Computed values

Task: estimate the r2SCAN+SOC result for C18H20N8O2Pt (space group P-1).
Answer: magnitude of the valence-band spin splitting 0.00 meV, VB spin-splitting coefficient α 0.00 eV Å, spin splitting of the conduction band 0.00 meV and conduction-band spin-splitting constant α 0.00 eV Å

Q: What does r2SCAN+U give for Sr3Fe2GaO9 (space group P-3m1)?
A: The unscreened intraband plasma energy is 1.77 eV, the minimum unscreened ħω_p over polarizations is 1.51 eV, the lowest plasmon frequency is 4.28 eV, the optical transparency window width ΔE above the plasmon is 0.00 eV, the αs (opaque sample) is 66 % and the luminous transmittance T_lum for a 10 nm thin film is 65 %.

Q: What does DFT-r2SCAN give for YRuGe (space group Pnma)?
A: The CIELAB lightness is 73, the a* coordinate in CIELAB color space is 2, the b* value is 0.00 and the CIE 1976 a,b chroma is 2.

Task: estimate the r2SCAN+U result for Li2MnGeCl6 (space group R3).
Answer: Ge quadrupolar coupling constant CQ (absolute value) 1.74 MHz and highest Ge NQR frequency 0.289 MHz

Q: What does r2SCAN+rVV10 give for Cs5NbS4F2 (space group Amm2)?
A: The hull distance is 72 meV/atom, the cohesive energy Ec is 3.98 eV/atom and the crystallographic density Dx is 3.58 g/cc.

Task: estimate the DFT-r2SCAN result for Ir2In2Ga (space group Immm).
Answer: shortest Ir–Ga bond length 2.47 Å and shortest Ir–In bond length 2.83 Å

Q: What does GW (G0W0@r2SCAN) give for LaBiO4 (space group I4_1/a)?
A: The calculated minimum direct energy gap is 3.00 eV, the Z(VBM) is 0.72, the quasi-particle pole strength at the conduction band bottom is 0.78, the calculated band gap including spin-orbit coupling is 2.97 eV and the calculated minimum direct band gap with spin-orbit coupling is 3.02 eV.

Q: What does DFT-r2SCAN give for Sc6MnAl2 (space group P-62m)?
A: The Al quadrupolar coupling constant CQ (absolute value) is 12.8 MHz and the highest Al NQR frequency is 3.85 MHz.

Task: estimate the DFT-r2SCAN result for TaCo3 (space group I4/mmm).
Answer: D(EF) with spin-orbit interaction 0.45 per eV per atom and atomisation energy per atom including spin-orbit effects 5.40 eV/atom

Task: estimate the DFT-r2SCAN result for Ti5NiZn4 (space group P4/mmm).
Answer: K0 120 GPa

Q: What does DFT-r2SCAN give for YPt2B (space group P6_222)?
A: The wavelength of the reflectance dip is 390 nm and the reflectivity at the dip is 40 %.

Q: What does r2SCAN+U+rVV10 give for Mg2CrI6 (space group C2/m)?
A: The Cr 3d PDOS per atom integrated over occupied states is 4.7, the centre of gravity of the occupied Cr 3d states with respect to the top of the valence band is -1.94 eV, the I 5p PDOS per atom integrated over occupied states is 5.5 and the centre of gravity of the occupied I 5p states with respect to the top of the valence band is -2.72 eV.

Task: estimate the r2SCAN+rVV10 result for ScSnTe3 (space group P2_1/m).
Answer: small-sphere absorption in water over the 400–700 nm range 9.0 μm²/μm³ and small-sphere absorption in water over the 700–1350 nm range 4.2 μm²/μm³

When Sr3Fe2O7 (I4/mmm) is measured, the ordered moment is 3.58 μB (for Fe, give or take 0.11, the in-plane moment of an elliptical helix, smaller along c, at 10 K, by neutron diffraction, on a single crystal).
Q: What does DFT-HSE06 give for Ruddlesden-Popper Sr3Fe2O7?
A: The highest Fe on-site moment magnitude within atom-centered spheres is 3.51 μB.

Task: estimate the DFT-r2SCAN result for Ti2VMo (space group F-43m).
Answer: formation energy -0.01 eV/atom

Q: What does DFT-r2SCAN give for the 193Ir Mössbauer spectrum of Ce7IrBr12 (space group R-3)?
A: The δ(Ir) relative to metallic Ir is 3.70 mm/s.